## trigonal InAl3B2N6 (space group P3m1)
rev-vdW-DF2 results
cell volume per atom: 9.8 A^3/atom

## rhombohedral KLiNb2O6 (space group R3m)
LAK results
calculated electronic band gap: 2.33 eV

## Mg2Zn (space group P-62m)
BLYP results
calculated electronic band gap: 0.00 eV

## monoclinic Sc5InN6 (space group P2/m), under biaxial strain of +1.6% in the (001) plane
HSE results
calculated direct band gap: 1.496 eV

## hexagonal Ta2Al3C4 (space group P6_3/mmc)
PET-OMat-S (machine-learned potential) results
cell volume per atom: 11.3 A^3/atom

## SnMgO2, sheet
GGA-PBE results
CBM depth below vacuum: 2.81 eV

## Sb2Te3, sheet
r2SCAN+D4 results
remark: doubtful
directionally averaged hole effective mass (harmonic mean): 0.474 m₀

## tetragonal TaVSe5 (space group I4mm)
GGA-PBEsol results
formation enthalpy: -0.17 eV atom⁻¹

## BaSnTi2O6 (space group Amm2)
r²SCAN results
directionally averaged hole effective mass (harmonic mean): 2.156 m₀

## NbSSe, sheet
GGA-PBEsol results
calculated electronic band gap: 0.00 eV

## trigonal PdNi6Cu2Sn3 (space group P-3m1), under biaxial strain of -1.5% in the (0001) plane
r2SCAN+rVV10 results
cell volume per atom: 12.8 A^3/atom

## trigonal Al4TeSe2S (space group P3)
MACE-MPA-0+D3(BJ) (machine-learned potential) results
cell volume per atom: 25.2 A^3/atom

## Bi2VAsO8 (space group I-4), +1.6% biaxial strain in the (110) plane
GGA-PBEsol results
remark: doubtful
electron band mass: 2.42 m₀

## CaSrTi2O6 (space group Fm-3m)
GGA-PBEsol results
cell volume per atom: 11.6 A^3/atom

## WPI, sheet
GGA-PBE results
remark: doubtful
workfunction: 4.86 eV

## Ti (space group P6/mmm)
GGA-PBEsol results
isotropic aggregate V_P: 6.512 km/s
transverse wave speed c_T in a polycrystalline solid: 3.628 km/s
Debye temperature from elastic constants: 472.7 K
observed: Ti (P63/mmc): longitudinal speed of sound 6.1 km/s (isotropic), transverse speed of sound 3182 m/s (293 K); Ti (α, P63/mmc): Debye temperature 420 K (calorimetric)

## orthorhombic ZrNiSi2 (space group Pmn2_1), under biaxial strain of -1% in the (010) plane
GGA-PBE results
cell volume per atom: 14.4 A^3/atom

## orthorhombic MoCrO6 (space group Amm2)
MACE-MPA-0 (machine-learned potential) results
cell volume per atom: 15.9 A^3/atom

## trigonal HfZrTi2Se8 (space group P3m1)
r2SCAN+D3(BJ) results
a: 3.663 Å
lattice constant c: 24.34 Å
calculated density: 5.855 g/cc
mean nearest-neighbor separation: 2.615 Å
minimum first-shell distance around Ti: 2.575 Å
longest Ti bond length in the first coordination shell: 2.575 Å

## In4P2NSb (space group R3m), +1% biaxial strain in the (0001) plane
WC results
DOS near E_F (about ±0.2 eV): 0.125 states/eV per atom
ΔE vs. the undeformed cell: 1.792 meV/atom
average in-plane stress (tensile positive): 1.089 GPa

## tetragonal AlSc4N5 (space group I4/m)
PET-OMat-S (machine-learned potential) results
remark: without LO-TO splitting
maximum zone-center phonon frequency (no LO-TO splitting): 584 1/cm

## rock-salt NaF (space group Fm-3m), under biaxial strain of +1% in the (111) plane
GGA-PBE results
remark: without LO-TO splitting
maximum zone-center phonon frequency (no LO-TO splitting): 222 1/cm
observed: unstrained NaF (Fm-3m): highest zone-centre phonon 250.5 cm⁻¹

## SnGeS4 (space group I-4), +2.4% uniaxial strain along [100], other dimensions held
PBE0@PBE results
calculated electronic band gap: 3.81 eV

## cubic Ba2ZnTeO6 (space group Fm-3m)
BLYP results
remark: doubtful
directionally averaged hole effective mass (harmonic mean): 1.267 m₀